AuCd₅ (space group P6̄2m) (face: (0 0 1)) was studied in r²SCAN, with faces that a learned potential relaxed and DFT didn't, where its nanoparticle formation energy ΔEf at a size of 5 nm, using slab models relaxed only with a machine-learned interatomic potential equals 0.059 eV per atom.
Within r2SCAN meta-GGA, Nb₃B₂(100) surface (space group P4/mbm) is found to have a vacuum work function of 3.85 eV. When Nb3B2 (P4/mbm) is measured, the work function is 3.37 eV (298 K).
Sc₁₂Ni₆Sn (space group Im3̄) was studied in r2SCAN meta-GGA (remark: the magnetic order is undecided), where its net magnetization equals 0.08 μB/atom.
Within r2SCAN meta-GGA, the (100) surface of In2AlAs3 (space group I-4m2) is found to have a surface energy γ of 0.65 J/m^2.
SrZrTeO₆(0001) surface (space group P312) was studied in band alignment (HSE06, as a correction to r²SCAN), where its HSE06 conduction band offset relative to InP equals 2.58 eV, its HSE06 hole injection barrier from InP equals 0.65 eV and its limiting energy barrier from InP at the lowest-energy facet with the HSE06 hybrid functional equals 0.65 eV.
RhSn₄ (space group I4₁/acd) was studied in r2SCAN meta-GGA, where its net magnetization equals 0.00 μB/atom.
Within r2SCAN meta-GGA, K₃Tb(PO₄)₂ (space group P2₁/m) is found to have a bulk modulus B of 61 GPa.
Within r2SCAN meta-GGA, Na₃Mg₂SbS₆ (space group C2/m) is found to have an average volume per atom of 20.0 Å3/atom.
Within DFT (PBEsol), thorium dodecaboride (ThB₁₂) (space group Fm3̄m) is found to have an average volume per atom of 8.3 Å3/atom.
Ca4IrO6 (space group R-3c) was studied in r²SCAN+rVV10 (remark: the magnetic order is undecided), where its largest site-resolved magnetic moment equals 0.45 μB, its saturation magnetization equals 0.08 T and its E(lowest non-FM order) − E(FM) equals 4 meV per magnetic atom. Experimentally, it has an ordered moment of 0.42 μB (for Ir, 4 K, neutron powder diffraction).
paraelectric strontium bismuth tantalum oxide (space group I4/mmm) was studied in r2SCAN meta-GGA, where its crystal density equals 8.93 g/cm3, its signed distance to the hull of all other phases (positive above) equals 21 meV per atom and its cohesive energy equals 6.00 eV per atom. Experimentally, SrBi2Ta2O9 (Cmc21) has a density of 8.801 g/cm³ (from XRD lattice parameters).
Within the study of a defect (r²SCAN, against HSE06's band edges), the Clᵢ defect in YSc₂N₃ (space group P3̄m1) is found to have a ΔHf of the defect at EF = E_VBM + Eg/2 in its most favorable growth limit of 8.36 eV.
Within r2SCAN meta-GGA, Sc₅Ge₂(111) surface (space group C2/c) (remark: on (111), next to Sc) is found to have a r2SCAN activation energy for dissociation of adsorbed NH₃ of 0.64 eV, a r2SCAN final-state (FS) energy of NH₃ split into neighbouring adsorbates of -2.57 eV and a TS energy for NH₃ bond scission calculated with the r2SCAN meta-GGA of -0.531 eV.
Y₃SbTe₂ (space group C2/m) was studied in DFT (PBEsol), where its average volume per atom equals 28.3 Å3/atom.
Ca₂RhZn₆(0001) surface (space group R3̄m) (slab: large) was studied in r2SCAN meta-GGA, where its H adsorption energy (r2SCAN) equals -0.47 eV.
Within r2SCAN meta-GGA, Y₄C₃ (space group I4̄3d) is found to have a crystal density of 5.32 g/cm3, a signed distance to the hull of all other phases (positive above) of 52 meV per atom and a cohesive energy of 6.01 eV per atom.